Computed values

| compound | space group | system | method | remark | result | lab value |
|---|---|---|---|---|---|---|
| Pb2CuBS4 | I-4 | (111) surface | r²SCAN | perhaps lowered by a distortion | surface energy 0.18 J/m² | - |
| BeRb2SiS4 | #15 | - | HSE | - | calculated band gap 3.62 eV | - |
| B1 zirconium mononitride | - | - | r²SCAN | - | energy of formation -1.94 eV per atom | formation enthalpy -365.5 kJ/mol, or -1.894 eV/atom (B1) |
| TlHoTe2 (thallium holmium telluride) | #166 | - | r2SCAN+rVV10 | - | volume 33.7 Å³ per atom | - |
| Rb3GdHf2O4N2 | C2/m | - | r²SCAN | - | density 7.32 g/cm³; energy above competing phases 77 meV/atom; cohesive energy 5.62 eV/atom | - |
| CaIn2O4 (calcium indate) | #227 | - | HSE | - | calculated band gap 3.58 eV | CaIn2O4 (orthorhombic, Pnma): band gap 3.88 eV (powder, diffuse reflectance) |
| GeSb2Se4 | #160 | - | HSE | - | calculated band gap 0.31 eV | - |
| Tl2OsO6 (thallium osmium oxide) | #136 | - | PBE0 | - | calculated least direct gap 1.98 eV; density 9.74 g/cm³; energy above competing phases 73 meV/atom | - |
| Mg4Sr3ON4 | #10 | - | HSE | - | calculated band gap 2.84 eV | - |
| Lu6PdCl10 (lutetium palladium chloride) | #2 | - | r²SCAN | - | volume 27.2 Å³ per atom | - |
| ScTi7N8 (scandium titanium nitride) | #225 | - | r²SCAN | - | density 5.28 g/cm³; energy above competing phases 9 meV/atom; cohesive energy 6.66 eV/atom; states at Fermi level 0.41 per eV per atom | - |
| ordered Mg0.8Cd0.2O | #87 | - | HSE | - | complexity factor of the electrons in HSE06 1; electron mass in HSE06, in the lightest direction 0.32 mₑ; electron mass in HSE06, in the heaviest direction 0.34 mₑ; assured complexity factor of the electrons in HSE06 1; assured density-of-states mass of the electrons in HSE06 0.33 mₑ | - |
| CsAgZrS3 (cesium silver zirconium sulfide) | #11 | - | r2SCAN+rVV10 | - | bulk modulus 37 GPa | - |
| Bi3Y7O10Cl10 | #6 | - | r²SCAN | - | shear modulus 29 GPa; Young's modulus 72 GPa | - |
| InGa2N3 (indium gallium nitride) | #36 | (010) face | r²SCAN | - | surface energy 1.68 J/m² | - |
| Sr4PtTi3O12 | P4/mnc | - | r²SCAN | - | density 6.10 g/cm³; energy above competing phases -5 meV/atom; cohesive energy 6.06 eV/atom | - |
| TiW2C3 (titanium tungsten carbide) | #194 | - | r²SCAN | - | calculated band gap 0.00 eV | - |
| RuPtP8F24 | #35 | - | HSE06+D3 | - | calculated band gap 2.16 eV | - |
| MgSnI4 (magnesium tin iodide) | #10 | - | r²SCAN | - | electronic permittivity by r2SCAN 4.79 | - |
| CsLi5Nb6O12 (cesium lithium niobium oxide) | #147 | - | r²SCAN | - | density 5.39 g/cm³; cohesive energy 5.87 eV/atom | - |
| NbMo3B5 (niobium molybdenum boride) | #63 | - | r²SCAN | - | shear modulus 219 GPa; Young's modulus 534 GPa | - |
| intermetallic Cr8Mn | #139 | - | r²SCAN | - | largest atomic moment 3.43 μB; magnetisation 0.00 T; size of the spin polarisation at Fermi level 0.00 %; lead of parallel spins over the best other order -272 meV per magnetic atom | - |
| Tl2WO6 (thallium tungsten oxide) | #150 | - | r2SCAN+U | - | calculated least direct gap 1.47 eV | - |
| Na7O4H(02-21) surface | #160 | - | r²SCAN | may be polar | surface energy 0.42 J/m² | - |
| GaBe2HgCuTe5 | #20 | - | HSE | - | calculated band gap 1.63 eV | - |
| MoCrAl4 | F222 | no spin | r²SCAN | - | volume 14.5 Å³ per atom | - |
| NaSc6OsBr12 | R-3 | - | r²SCAN | - | energy of formation -1.71 eV per atom | - |
| PaOI3(201) surface | #12 | - | r2SCAN+rVV10 | perhaps lowered by a distortion | surface energy 0.13 J/m² | - |
| ZrRh2SnSb2 (zirconium rhodium tin antimonide) | #111 | - | r2SCAN+rVV10 | - | calculated band gap 0.00 eV | - |
| Sn3O4 (tritin tetroxide) | #135 | - | HSE | - | energy of formation -1.41 eV per atom | - |
| Sr5In3 | I4/mcm | - | r²SCAN | - | energy of formation -0.45 eV per atom | - |
| SnFe6K6Si17O48 | #1 | - | r2SCAN+U | - | energy of formation -2.71 eV per atom | - |